First-principles data

Nb2 O5 (Pmmn); hybrid DFT (HSE06); calculated least direct gap: 4.62 eV; calculated band gap with spin-orbit coupling: 3.88 eV; density: 4.53 g/cm³; energy above competing phases: -73 meV/atom; vs experimental value: Nb2 O5 (monoclinic): density 4.6 g/cm³; Nb2 O5 (orthorhombic T-phase, Pbam): band gap 3.42 eV (powder, UV-vis spectroscopy); Nb2 O5 (phase not stated): band gap 3.48 eV
Mn2 O5 Ti1 (Cmc21); hybrid DFT (HSE06); calculated least direct gap: 2.68 eV; density: 4.36 g/cm³; energy above competing phases: 45 meV/atom
Fr2 O2 Zn1 (I4/mmm); hybrid DFT (HSE06); calculated least direct gap: 3.08 eV
As4 Cl1 K3 O12 Ta2 (P-3); hybrid DFT (HSE06); calculated least direct gap: 4.72 eV; calculated band gap with spin-orbit coupling: 4.26 eV
Al4 Cd5 In6 S20 (I-4); hybrid DFT (HSE06); calculated least direct gap: 3.06 eV; calculated band gap with spin-orbit coupling: 3.04 eV
Cs2 Cu1 P1 (Cmcm); hybrid DFT (HSE06); calculated least direct gap: 1.80 eV; calculated band gap with spin-orbit coupling: 1.58 eV
hexagonal BaTiO3 (P63/mmc); hybrid DFT (HSE06); calculated least direct gap: 3.32 eV; calculated band gap with spin-orbit coupling: 3.31 eV; vs experimental value: BaTiO3 (perovskite, P4mm): band gap 3.3 eV (approximate); BaTiO3 (tetragonal, P4mm): smallest direct gap 3.05 eV (single crystal, 298 K, from k^2 extrapolation, optical absorption edge)
Ca2 Li1 Mn2 Na1 O24 P6 V4 (P1); r²SCAN+U; calculated least direct gap: 2.28 eV
B1 Na1 O4 Si1 (Cc); hybrid DFT (HSE06); calculated least direct gap: 7.22 eV
Li5 Mg1 Na1 Te4 (R3m); hybrid DFT (HSE06); calculated least direct gap: 2.01 eV
Cu1 Ga1 O2 (P-4m2); hybrid DFT (HSE06); calculated least direct gap: 0.54 eV; calculated band gap with spin-orbit coupling: 0.49 eV; vs experimental value: Cu1 Ga1 O2 (phase not stated): optical gap 3.6 eV (direct absorption edge, at F and L points); Cu1 Ga1 O2 (Pna21): band gap 1.47 eV (powder, diffuse reflectance absorption edge)
Pt1 S1 Si1 (Pca21); DFT (PBEsol); calculated least direct gap: 1.74 eV
zinc-blende GeSi (F-43m); hybrid DFT (HSE06); calculated least direct gap: 2.55 eV; calculated band gap with spin-orbit coupling: 1.03 eV; vs experimental value: Si0.5Ge0.5 (alloy, amorphous): optical gap 1.43 eV (film, hydrogenated a-Si,Ge:H, about 50 at.% Ge, magnetron sputtered, Tauc plot)
Bi2 Cl1 Nb1 O5 (P-1); hybrid DFT (HSE06); calculated least direct gap: 4.10 eV; calculated band gap with spin-orbit coupling: 3.42 eV
F5 Mg1 Sb1 (P21/c); hybrid DFT (HSE06); calculated least direct gap: 5.60 eV
BPS4 (I-4); hybrid DFT (HSE06); calculated least direct gap: 3.41 eV; vs experimental value: BPS4 (alloy, Ibam): band gap 3.3 eV (UV-vis-NIR spectroscopy)
O9 Ta3 Y1 (P21/m); r²SCANh; calculated least direct gap: 4.92 eV; calculated band gap with spin-orbit coupling: 4.71 eV; density: 8.05 g/cm³; energy above competing phases: 2 meV/atom
O5 Ta2 (Pmmn); hybrid DFT (HSE06); calculated least direct gap: 4.52 eV; calculated band gap with spin-orbit coupling: 3.85 eV; vs experimental value: O5 Ta2 (Amm2): band gap 4.0 eV (powder, diffuse reflectance); O5 Ta2 (phase not stated): band gap 4.0 eV (n-type)
Li3Mg2Be2Al3S10 (P21); hybrid DFT (HSE06); calculated least direct gap: 5.12 eV
Hf1 Se3 Sn1 (Pnma); r²SCAN+rVV10; calculated least direct gap: 1.03 eV
Ba3 Se2 Sr1 Te2 (R-3m); hybrid DFT (HSE06); calculated least direct gap: 2.86 eV; calculated band gap with spin-orbit coupling: 2.06 eV
In10 Mg1 S6 Se10 (P2/m); hybrid DFT (HSE06); calculated least direct gap: 0.70 eV
Ga1 O4 Ta1 (I41md); r²SCANh; calculated least direct gap: 3.84 eV; density: 8.09 g/cm³; energy above competing phases: 40 meV/atom
As1 Ru1 Se1 (P21/c); hybrid DFT (HSE06); calculated least direct gap: 1.59 eV; calculated band gap with spin-orbit coupling: 1.23 eV
Ba4 S9 Ta2 (C2/c); DFT (r2SCAN); calculated least direct gap: 1.78 eV
Ca3 F2 N2 Sr1 (P2/c); hybrid DFT (HSE06); calculated least direct gap: 2.94 eV; calculated band gap with spin-orbit coupling: 2.88 eV; density: 3.41 g/cm³; energy above competing phases: 14 meV/atom
Ag1 Cs4 I3 (P4/mmm); hybrid DFT (HSE06); calculated least direct gap: 2.09 eV; calculated band gap with spin-orbit coupling: 1.48 eV
Ba4 Hf1 O12 Pt2 Ti1 (R3m); hybrid DFT (HSE06); calculated least direct gap: 4.12 eV; calculated band gap with spin-orbit coupling: 3.84 eV
Ge1 O5 Sr3 (P4/ncc); hybrid DFT (HSE06); calculated least direct gap: 4.63 eV
Cu2SiTe3 (Imm2); hybrid DFT (HSE06); calculated least direct gap: 0.21 eV; calculated band gap with spin-orbit coupling: 0.00 eV; density: 5.67 g/cm³; energy above competing phases: 8 meV/atom; vs experimental value: Cu2SiTe3 (phase not stated): density 5.47 g/cm³
Ge1 Sn1 Te2 (R3m); hybrid DFT (HSE06); calculated least direct gap: 0.76 eV; calculated band gap with spin-orbit coupling: 0.40 eV
ZnGa2Se2S2 (C2); hybrid DFT (HSE06); calculated least direct gap: 2.74 eV; calculated band gap with spin-orbit coupling: 2.68 eV